According to rev-vdW-DF2, CaSn₂N₂ (calcium tin nitride) (R3̄m, no. 166) has a mean atomic volume of 18.3 Å³ per atom.
According to PET-OMAD-S+D3(BJ) (machine-learned potential), GaBr2I (C2/m) has a mean atomic volume of 33.4 Å³ per atom.
According to MS-PBEl, NbTa2MoB4 (Amm2) has a mean atomic volume of 11.0 Å³ per atom.
At the hybrid DFT (HSE06) level, CoAuBi3 (P21/m) shows a mean atomic volume of 24.5 Å³ per atom.
At the DFT-PBEsol level, MgCdSe2 (P-4m2) (-0.75% biaxial strain in the (100) plane) shows a mean atomic volume of 26.9 Å³ per atom.
At the vdW-DF3-opt1 level, rocksalt cadmium(II) selenide (at a pressure of 2 GPa) shows a mean atomic volume of 22.1 Å³ per atom. Experimentally, CdSe (P63mc) at ambient pressure has a volume of 28.05 Å³/atom (diffraction).
According to DFT (LDA), iron monosilicide (Pm3̄m, no. 221) (-1% equibiaxial strain in (110)) has a mean atomic volume of 9.9 Å³ per atom.
According to hybrid DFT (HSE06), NaAlH₂ (sodium aluminum hydride) (Cmcm, no. 63) has a mean atomic volume of 15.7 Å³ per atom.
At the DFT-PBEsol level, Ca2TiSnO6 (Fm-3m) shows a mean atomic volume of 12.2 Å³ per atom.
According to optPBE-vdW, ordered K₀.₂₅Rb₀.₇₅SrAs (I4mm, no. 107) has a mean atomic volume of 39.5 Å³ per atom.
At the DFT (r2SCAN) level, ScAl₅N₆ (scandium aluminum nitride) (P3m1, no. 156) shows a mean atomic volume of 11.0 Å³ per atom.
According to SOGGA11-X, beta-tellurium(VI) oxide (-2% equibiaxial strain in (0001)) has a mean atomic volume of 11.1 Å³ per atom. Experimentally, unstrained TeO3 (R-3c) has a volume of 11.35 Å³/atom (diffraction).
At the HISS level, HfZr3V4Ge4 (I4mm) shows a mean atomic volume of 16.5 Å³ per atom.
According to optB88-vdW, ordered Ba₀.₅Sr₀.₂₅Ca₀.₂₅ (Cmm2, no. 35) has a mean atomic volume of 52.1 Å³ per atom.
At the PET-OMat-S (machine-learned potential) level, In₃AlNAs₃ (Cm, no. 8) shows a mean atomic volume of 24.1 Å³ per atom.
According to DFT (r2SCAN), ordered LiAlTe₀.₅Se₁.₅ (C2, no. 5) has a mean atomic volume of 24.8 Å³ per atom.
According to DFT (r2SCAN), intermetallic TiRuCu (I4mm, no. 107) has a mean atomic volume of 13.8 Å³ per atom.
At the WC level, wurtzite beryllium selenide (+1.5% equibiaxial strain in (112̄0)) shows a mean atomic volume of 17.4 Å³ per atom.
At the hybrid DFT (HSE06) level, intermetallic Ti₂MoAu (P4/mmm, no. 123) shows a mean atomic volume of 16.2 Å³ per atom.
According to DFT-PBEsol, BaCd2C3N6 (C2/m) has a mean atomic volume of 14.8 Å³ per atom.
At the DFT (r2SCAN) level, Sr₃LaO₄ (strontium lanthanum oxide) (C2/m, no. 12) shows a mean atomic volume of 17.1 Å³ per atom.
According to DFT-PBEsol, Ca₃SSe₂ (Immm, no. 71) has a mean atomic volume of 24.3 Å³ per atom.
At the DFT (LDA) level, HfRu₂As₂ (hafnium ruthenium arsenide) (I4/mmm, no. 139) shows a mean atomic volume of 15.8 Å³ per atom.
At the DFT-PBEsol level, IrPt2 (I4/mmm) shows a mean atomic volume of 14.7 Å³ per atom.
At the PET-MAD-S 1.6 (machine-learned potential) level, caesium hexachloroniobate(V) (R3̄, no. 148) shows a mean atomic volume of 29.7 Å³ per atom.
At the DFT-PBEsol level, HfTe (hafnium telluride) (P6̄m2, no. 187) shows a mean atomic volume of 22.7 Å³ per atom.
According to DFT (r2SCAN), CaHfGeO₅ (C2/c, no. 15) (+1% equibiaxial strain in (001)) has a mean atomic volume of 13.4 Å³ per atom.
At the PET-MAD-S 1.6 (machine-learned potential) level, Na₂LiTlI₄ (sodium lithium thallium iodide) (Cmmm, no. 65) (+0.5% equibiaxial strain in (010)) shows a mean atomic volume of 34.3 Å³ per atom.
According to DFT-PBEsol, indium mononitride has a mean atomic volume of 15.5 Å³ per atom. When it is measured, the volume is 15.39 Å³/atom (diffraction).
According to DFT (r2SCAN), ordered ZnS₀.₄Se₀.₆ (Imm2, no. 44) (ε_[010] = +1.2%, uniaxial) has a mean atomic volume of 21.5 Å³ per atom.
According to DFT (LDA), In2GaP2As (I-4m2) has a mean atomic volume of 24.1 Å³ per atom.
At the DFT (r2SCAN) level, MgZn3Se3Te (Cm) shows a mean atomic volume of 25.1 Å³ per atom.